First-principles data

Within r2SCAN, Mo5WNb6 in Immm, no. 71 is found to have a shear modulus of 77.7 GPa, a Young's modulus of 209 GPa, a Poisson ratio of 0.35, a calculated density of 10.1 g/cc, a bulk modulus B of 229 GPa and an elastic anisotropy index Aᵁ of 0.72.
LaS in P63/mmc, no. 194 was studied in r²SCAN+rVV10, where its volume-normalized absorption cross section of a small nanosphere in water (400–700 nm) equals 21 μm²/μm³ and its volume-normalized absorption cross section of a small nanosphere in water (700–1350 nm) equals 10 μm²/μm³.
Within r2SCAN, NbTa2B2 in P4/mbm, no. 127 is found to have a tantalum 5d occupation number per atom of 3.9, an occupied Ta 5d band center relative to the Fermi level of -2.74 eV, a niobium 4d occupation number per atom of 4.2, an occupied Nb 4d band center relative to the Fermi level of -2.34 eV, a boron 2p occupation number per atom of 2.6 and an occupied B 2p band center relative to the Fermi level of -3.61 eV.
ZrMg3 in Pm-3m, no. 221 was studied in r2SCAN, where its zirconium 4d occupation number per atom equals 3.8 and its occupied Zr 4d band center relative to the Fermi level equals -1.41 eV.
Nb4Ti4Ba3O21 in C2/c, no. 15 was studied in HSE06, where its calculated electronic band gap equals 3.55 eV.
GaRh2Y3 in P4/mmm, no. 123 was studied in r2SCAN, where its reflectivity for light of wavelength 450 nm equals 45 %, its reflectivity for light of wavelength 550 nm equals 45 %, its reflectivity for light of wavelength 633 nm equals 52 % and its reflectivity for light of wavelength 650 nm equals 54 %.
Within r2SCAN, Ni2LaSrGe4 in Amm2, no. 38 is found to have an EFG tensor eigenvalue V_zz for Sr of 1.75 ×10²¹ V/m², a η_Q(Sr) of 0.85, a magnitude of e²qQ/h at the Sr site of 12.9 MHz, a frequency of the uppermost Sr NQR line of 2.02 MHz, an EFG tensor eigenvalue V_zz for La of -3.99 ×10²¹ V/m² and a η_Q(La) of 0.83.
Within r2SCAN, SnAu3Sr4 in Pmm2, no. 25 is found to have a shortest Au–Au distance of 2.96 Å, a distance between the nearest gold and tin atoms of 3.02 Å, a distance between the nearest strontium and gold atoms of 3.28 Å and a distance between the nearest strontium and tin atoms of 3.33 Å.
Within r²SCAN+rVV10, C10H11N3O3 in P-1 is found to have a mean atomic volume of 8.9 Å^3/atom.
La5Mg3 in P4/mmm was studied in r2SCAN, where its average Bader charge of La equals 0.40 e and its average Bader charge of Mg equals -0.67 e.
Within r²SCAN+rVV10, GaTiSe3 in Pnma is found to have an energy above the hull (EAH) of 58 meV per atom, a cohesive energy of 4.21 eV per atom and a calculated density of 4.85 g/cc.
V2BaCs2O7 in R-3m, no. 166 was studied in r2SCAN, where its calculated electronic band gap equals 3.90 eV.
Within r2SCAN, La3TcO9B in P63, no. 173 is found to have a mean atomic volume of 13.1 Å^3/atom.
beta-GaSe in P63/mmc, no. 194 was studied in r²SCAN+rVV10, where its calculated rate of change of the minimum vertical gap with the natural logarithm of volume equals 0.99 eV and its bulk modulus B equals 26.8 GPa. When GaSe (P-6m2) is measured, the bulk modulus is 35.5 GPa (synchrotron X-ray diffraction in a diamond anvil cell).
Within r2SCAN, SnNi8Mg3 in R3m, no. 160 is found to have a reflectivity for light of wavelength 450 nm of 49 %, a reflectivity for light of wavelength 550 nm of 65 %, a reflectivity for light of wavelength 633 nm of 67 % and a reflectivity for light of wavelength 650 nm of 67 %.
Within r2SCAN, ZrZn5 in P6/mmm is found to have a volume-normalized absorption cross section of a small nanosphere in water (400–700 nm) of 12 μm²/μm³ and a volume-normalized absorption cross section of a small nanosphere in water (700–1350 nm) of 5.0 μm²/μm³.
Within r²SCAN+rVV10, CuAsTe3 in Cmc21, no. 36 is found to have a distance between the nearest copper and tellurium atoms of 2.54 Å, a shortest Te–Te distance of 2.78 Å and a distance between the nearest arsenic and tellurium atoms of 2.83 Å.
Within r2SCAN, HfPd2F8 in C2/m, no. 12 is found to have an elastic modulus c11 of 98.9 GPa, an elastic modulus c12 of 28.3 GPa, an elastic modulus c13 of 31.9 GPa, an elastic modulus c22 of 191 GPa, an elastic modulus c23 of 39.2 GPa and an elastic modulus c33 of 138 GPa.
Within r²SCAN+rVV10, C18H18N4O8S2Zn in P-1, no. 2 is found to have a distance between the nearest hydrogen and oxygen atoms of 0.98 Å, a distance between the nearest hydrogen and carbon atoms of 1.08 Å, a distance between the nearest carbon and oxygen atoms of 1.25 Å, a distance between the nearest nitrogen and carbon atoms of 1.31 Å, a shortest C–C distance of 1.38 Å and a distance between the nearest carbon and sulfur atoms of 1.69 Å.
Within r2SCAN, SnCo3B in Pm-3m, no. 221 is found to have an electronic DOS at the Fermi energy of 0.39 per eV per atom.
Zn2Mg3Ca4 in C2/m, no. 12 was studied in r2SCAN, where its orbital-resolved DOS at E_F for Ca 3d (eV⁻¹ per Ca atom) equals 0.78 and its orbital-resolved DOS at E_F for Zn 3d (eV⁻¹ per Zn atom) equals 0.006.
CuNi6Cr in P4/mmm, no. 123 was studied in r2SCAN, where its μ_0M_s equals 0.005 T and its DOS spin polarization at E_F equals -75 %.
Within r2SCAN, NbTi4Ge3 in I4/mcm, no. 140 is found to have a shortest Ge–Ge distance of 2.56 Å, a shortest Nb–Nb distance of 2.56 Å and a distance between the nearest titanium and germanium atoms of 2.64 Å.
Pd2BaGe2 in P4/nmm, no. 129 was studied in r2SCAN, where its EFG tensor eigenvalue V_zz for Ba equals -0.12 ×10²¹ V/m², its η_Q(Ba) equals 0.00, its magnitude of e²qQ/h at the Ba site equals 0.680 MHz and its frequency of the uppermost Ba NQR line equals 0.340 MHz.
Within r²SCAN+rVV10, Cs2SiB4S9 in C2 is found to have an energy above the hull (EAH) of 0.0 meV per atom, a cohesive energy of 4.56 eV per atom and a calculated density of 2.66 g/cc.
Cs4Zn3F10 in Cmce was studied in HSE06, where its calculated electronic band gap equals 7.16 eV.
GaRhNiTi in I-4m2, no. 119 was studied in r2SCAN, where its elastic modulus c11 equals 241 GPa, its elastic modulus c12 equals 185 GPa, its elastic modulus c13 equals 164 GPa, its elastic modulus c33 equals 279 GPa, its elastic modulus c44 equals 91.4 GPa and its elastic modulus c66 equals 150 GPa.
AlCa3P3 in P21/c, no. 14 was studied in r2SCAN, where its shear modulus equals 32.2 GPa, its Young's modulus equals 80.8 GPa, its Poisson ratio equals 0.25, its calculated density equals 2.44 g/cc, its bulk modulus B equals 54.2 GPa and its elastic anisotropy index Aᵁ equals 0.21.
Within r2SCAN, Pd6VZr in P4/mmm, no. 123 is found to have an average Bader charge of Zr of 1.81 e, an average Bader charge of V of 1.25 e and an average Bader charge of Pd of -0.51 e.
Within r²SCAN+U shifted to the HSE06 gap, Sr2EuFeO5 in Fmmm is found to have a n_a(589 nm) of 2.71, a refractive index at 589 nm for light polarized along b of 2.42 and a c-axis refractive index at 589 nm of 2.26.
CaAg2GaF8 in P2/m was studied in r2SCAN, where its EFG tensor eigenvalue V_zz for Ga equals -2.47 ×10²¹ V/m², its η_Q(Ga) equals 0.58, its magnitude of e²qQ/h at the Ga site equals 10.2 MHz and its frequency of the uppermost Ga NQR line equals 5.39 MHz.
Cu2PdMg2 in R-3m, no. 166 was studied in r2SCAN, where its Im ε_inter at ħω = 0.5 eV equals 85, its Im ε_inter at ħω = 0.75 eV equals 79, its Im ε_inter at ħω = 1 eV equals 35, its Im ε_inter at ħω = 1.25 eV equals 17, its Im ε_inter at ħω = 1.5 eV equals 9.0 and its Im ε_inter at ħω = 2 eV equals 5.8.